DFT results

crystal  space group  system  functional  volume [Å³/atom]  expt.
In4N3Sb  Pmm2, orthorhombic  -  DFT-HSE06  19.0  -
CuRh3Mg4  R-3m, rhombohedral  -  DFT-PBEsol  14.6  -
MgAgPdPt  Pmmm, orthorhombic  -  vdW-DF2  17.7  -
V4InGeN2  P-6m2  -  DFT-r2SCAN  12.3  -
CaSr2BaTe4  P2/m, monoclinic  -  DFT-r2SCAN  38.1  -
HfPtS2  R-3m  -  DFT-r2SCAN  20.2  -
RbCoSe2  I-4m2  -  SevenNet-0 (machine-learned potential)  26.9  -
Hf2SiO  P63/mmc, hexagonal  under biaxial strain of +1% in the (0001) plane  DFT-r2SCAN  14.6  -
GeTiO4  P21/c, monoclinic  -  PET-OMAD-S+D3(BJ) (machine-learned potential)  9.7  -
CuPtW  P4/nmm, tetragonal  -  r²SCAN+D3(BJ)+SOC  13.9  -
AuTlI2  C2/m, monoclinic  -  DFT-PBEsol  39.0  -
Zn5Sr  P6/mmm, hexagonal  -  PET-OMAD-S (machine-learned potential)  18.8  Zn5Sr (Pnma): volume 19.59 Å³/atom (diffraction)
GaYRb2Br6  R-3, rhombohedral  -  DFT-HSE06  38.2  -
TaBa2NO3  Cmcm, orthorhombic  -  DFT-HSE06  16.2  -
divanadium hydride  C2/m, monoclinic  -  DFT-HSE06  9.3  -
GaW2Si3  P4mm, tetragonal  -  DFT-r2SCAN  13.9  -